| compound | space group | method | result | observed |
|---|---|---|---|---|
| C18H13NO | C2/c, no. 15 | HSE06 | calculated least direct gap 3.34 eV; calculated band gap with spin-orbit coupling 3.32 eV | - |
| Li4S8SbSc3 | R-3m, no. 166 | r²SCAN | energy of formation -1.7 eV per atom | - |
| AgCl6LiSn | P-31c, no. 163 | r²SCAN | energy above hull 8 meV/atom; cohesive energy 2.97 eV/atom; density 3.50 g/cm³; formation energy with spin-orbit coupling -1.248 eV/atom | - |
| In2O3 | R3m, no. 160 | r²SCAN + spin-orbit coupling | valence spin splitting 2 meV; conduction spin splitting 0.00 meV | - |
| LaNi2 | C2/m, no. 12 | r²SCAN | mean interband ε2 from 800 to 2500 nm 38 | - |
| CeCo4B4-type B4Rh4Y | - | r²SCAN | volume 12 Å³ per atom | volume 11.59 Å³/atom (diffraction) |
| O3SeSr | Pnma, no. 62 | r²SCAN shifted to the HSE06 gap | onset of direct absorption at 1 per μm 5.41 eV; calculated onset above band gap 0.10 eV; onset of direct absorption at 10 per μm 5.49 eV; direct absorption at 589 nm 0.00 per μm; efficiency of an ideal solar cell 0.5 μm thick by direct absorption 0.0 % | - |
| C8H19NO8 | P-1, no. 2 | r²SCAN+rVV10 | electron mass (along a) 6.9 m_e; electron mass (at 5° from b) 23 m_e | - |
| C2H8AuClN4S2 | C2/c, no. 15 | r²SCAN+rVV10 | volume 12 Å³ per atom | volume 12.55 Å³/atom (293 K, diffraction) |
| FeBe5 | F-43m | r²SCAN | energy of formation 0.0 eV per atom | - |
| CoCrV6 | Pm-3, no. 200 | r²SCAN | plasma frequency 3.00 eV; rms Fermi velocity 2.20 ×10⁵ m/s; resistivity times mean free path 13.0 ×10⁻¹⁶ Ω m² | - |
| BaIn2Te4 | Cccm | r²SCAN+rVV10 | shear modulus 14.3 GPa; Young's modulus 35.8 GPa; Poisson ratio 0.25; density 5.51 g/cm³; hydrostatic bulk modulus 23.4 GPa; universal anisotropy index 0.27 | - |